Computed values

PBE+D3(BJ) run on Cd2MgCl6 in P-31m finished: electron band mass = 0.40 m_0
DFT-PBEsol run on TaCrO4 in Pmn21, (100)-oriented surface, 7.6 Å thick film finished: mean nearest-neighbour distance = 1.845 Å, z_max − z_min of the slab's atomic positions = 8.727 Å, separation of the closest pair of atoms = 1.738 Å
PW91 run on BiInIr in F-43m, (110)-oriented surface, 11.4 Å thick film finished: density of states within about 0.2 eV of the Fermi energy = 0.543 states/eV per atom
DFT-PBEsol run on elpasolite YNaRb2F6, Zr_Y center, on 1 of 4 sublattice sites finished: net magnetic moment of the simulation cell (spin only) = 0.947 μ_B, maximum local spin moment = 0.370 μ_B
MS2 run on SnGe5N8 in Pm finished: electron band mass = 0.21 m_0
DFT-PBE run on Nb8N5 in Cmmm, Sb substituting for Nb (4-fold site), 1 in 16 finished: density of states within about 0.4 eV of the Fermi energy = 0.512 states/eV per atom
DFT-PBEsol run on WZ InP, (10-10)-oriented surface, 3.6 Å thick film finished: conduction band minimum below the vacuum level = 3.5 eV; vs observed: InP (zincblende, F-43m): electron affinity 4.38 eV
DFT-r2SCAN run on WNbS3Se, neutral Vac_Nb center in a sheet, supercell size: 36 atoms (remark: doubtful) finished: electron work function = 6.0 eV
DFT-PBE run on rock-salt PbSe in Fm-3m finished: V/N = 30 Å3/atom; vs observed: volume 28.67 Å³/atom (298 K, diffraction)
DFT-PBE run on TiAl2 in I41/amd, neutral C interstitial, 24-atom cell, Al-rich finished: defect formation energy = 0.2 eV
SevenNet-l3i5 (machine-learned potential) run on TiNbCa2O6 in P4/mmm finished: bulk modulus B = 174 GPa
LDA+U run on Ti2HfZrO8 in C222 finished: electron band mass = 0.80 m_0
HSE06@PBE run on GeSiO4 in P-421m, (001)-oriented surface, 16.7 Å thick film finished: valence band maximum below the vacuum level = 7.7 eV
DFT-PBEsol run on Al4TeSeS2, sheet (remark: doubtful) finished: conduction band minimum below the vacuum level = 4.0 eV
PBE+D3(BJ) run on Sn3S2Se4 in C2/m finished: V/N = 25 Å3/atom
DFT-PBE run on Sn3Fe6SiGe2 in P3m1 finished: density of states within about 0.4 eV of the Fermi energy = 0.866 states/eV per atom, spin polarization near the Fermi level = -48.07 %, maximum local spin moment = 1.450 μ_B
PBE+D3 run on Al3PAs2 in Imm2, neutral Vac_P center, supercell size: 30 atoms finished: net magnetic moment of the simulation cell (spin only) = 0.999 μ_B, maximum local spin moment = 0.071 μ_B
DFT-PBEsol run on α-As finished: density of states within about 0.4 eV of the Fermi energy = 0.144 states/eV per atom
PBE0@PBE run on CaCd2P2 in P-3m1, (11-20) surface, 4.3 Å film finished: theoretical E_gap = 2.4 eV; vs observed: bulk CaCd2P2 (P-3m1): band gap 1.58 eV (powder, photoluminescence)
DFT-PBE run on NbTaLi2O6 in I4mm (remark: doubtful: it includes the strain energy of another functional's geometry) finished: excess enthalpy over a mechanical mixture of P4mm LiNbO3 and P4mm LiTaO3 = 3.134 meV atom⁻¹
DFT (LDA) run on GaAgBeS3 in P-1, (100)-oriented surface, 14.6 Å thick film finished: specific surface energy = 1.0 J m-2
DFT-PBEsol run on Li2CuO2 in Immm, neutral O vacancy, 25-atom cell finished: mean outward NN displacement Δr around the defect = 0.054 Å, max. displacement of host atoms = 0.224 Å
DFT-r2SCAN run on Mo2W in P-3m1, (0001)-oriented surface, 10.9 Å thick film finished: density of states within about 0.2 eV of the Fermi energy = 0.625 states/eV per atom
rSCAN run on rutile GeO2 in P42/mnm, (001)-oriented surface, 7.2 Å thick film (remark: doubtful: it includes the strain energy of another functional's geometry) finished: specific surface energy = 2.5 J m-2